First-principles data

[PET-OMat-S (machine-learned potential)] Nb1 S4 V1 (Cmmm, orthorhombic): formation energy = -0.79 eV per atom
[MACE-MPA-0+D3(BJ) (machine-learned potential)] β-indium monoselenide (P6_3/mmc, hexagonal), biaxially strained by +1% in the (0001) plane (remark: without LO-TO splitting): top zone-centre optical mode = 217 cm⁻¹ [measured: unstrained InSe (P63/mmc): highest zone-centre phonon = 226.7 cm⁻¹ (single crystal, Raman)]
[DFT (PBE)] Co6 Fe1 Mn1 (P4/mmm, tetragonal): average volume per atom = 11.1 Å³/atom
[MACE-MPA-0 (machine-learned potential)] Cd2 Mg1 O6 Zn3 (P3m1, trigonal), biaxially strained by -1% in the (0001) plane: average volume per atom = 13.7 Å³/atom
[r2SCAN meta-GGA] cubic CsO4Cl (F-43m), -0.5% uniaxial strain along [110]: energy relative to the unstrained structure = 0.094 meV per atom, stress along the uniaxial loading direction (positive for tension) = -0.084 GPa
[DFT (PBEsol)] Ba2RuTaO6 (P4/mmm): formation energy = -2.58 eV per atom
[DFT (PBEsol)] Al1 Li1 P3 Ta1 (Ama2, orthorhombic): maximum first-shell Li–neighbour separation r_max = 2.569 Å
[DFT (PBE)] Mn6RuPdN2 (P4/mmm) (remark: doubtful): formation energy = -0.24 eV per atom
[DFT-LDA] GaSe (P-6m2): average volume per atom = 23.5 Å³/atom [measured: volume = 24.14 Å³/atom (diffraction)]
[DFT (PBEsol)] ordered Cd0.5Hg0.5S0.5Te0.5 (P4/mmm, tetragonal): elastic stiffness coefficient c33 = 93.82 GPa, elastic stiffness coefficient c44 = 19.82 GPa
[MACE-MPA-0 (machine-learned potential)] Ba2 Fe1 O6 Te1 (P4/mmm, tetragonal), P4/mmm ordered phase, 33% dissimilar pairs: total-energy difference E − E(ordered Fm-3m) = 78.38 meV per atom
[r2SCAN meta-GGA] barium zirconium sulfide (BaZrS3) (Pnma, orthorhombic), with the lattice vectors of BaZrSe3: average nearest-neighbor distance ⟨d_NN⟩ = 2.713 Å, avg. 1NN shell distance (S site) = 2.633 Å
[DFT (PBE)] CsCl-type MgRh: average volume per atom = 15.7 Å³/atom [measured: volume = 14.88 Å³/atom (diffraction)]
[PET-OMat-S (machine-learned potential)] C6 Si5 Ta1 (P3m1, trigonal) (remark: without LO-TO splitting): top zone-centre optical mode = 868 cm⁻¹
[DFT (PBEsol)] Mn1 Os1 Ti2 (Fm-3m, cubic): computed band gap E_g = 0.00 eV
[DFT (PBEsol)] Ag4 Cl3 F1 (P4/mmm, tetragonal), biaxially strained by -0.5% in the (110) plane: hole effective mass (harmonic mean over directions) = 0.649 m_e, energy relative to the unstrained structure = 0.280 meV per atom, half-trace of the in-plane stress tensor (compression negative) = -0.374 GPa
[DFT (PBE)] TaWTe4 (P-6m2) (remark: doubtful: it includes the strain energy of another functional's geometry): formation energy = -0.22 eV per atom
[HSE06@PBE] ordered PbS0.5Se0.5, 2D form, in-plane uniaxial ε = +2%, ⊥ shortest lattice translation: computed lowest direct bandgap = 1.947 eV
[r2SCAN meta-GGA] ordered Ta0.5Nb0.5C (P-6m2, hexagonal): average volume per atom = 13.2 Å³/atom
[PET-OMAD-S (machine-learned potential)] Ga2 In3 N6 Sc1 (P3m1, trigonal): average volume per atom = 13.9 Å³/atom
[WC] monoclinic silver(II) oxide, biaxially strained by -0.8% in the (001) plane (remark: doubtful): energy relative to the unstrained structure = 0.548 meV per atom, half-trace of the in-plane stress tensor (compression negative) = -0.839 GPa
[GFN1-xTB (tight binding)] ordered Sn0.25Si0.25Ge0.5 (Pmm2, orthorhombic) (remark: without LO-TO splitting): top zone-centre optical mode = 339 cm⁻¹
[r2SCAN meta-GGA] cubic Laves phase ScAl2: average volume per atom = 18.0 Å³/atom
[SevenNet-0 (machine-learned potential)] Ag1 Cu3 O2 (R-3m, rhombohedral): elastic stiffness coefficient c44 = 4.19 GPa, Poisson's ratio (Hill) = 0.431, polycrystalline P-wave velocity = 3.777 km s⁻¹, isotropic aggregate V_S = 1.316 km s⁻¹, Debye characteristic temperature from elastic data = 184.6 K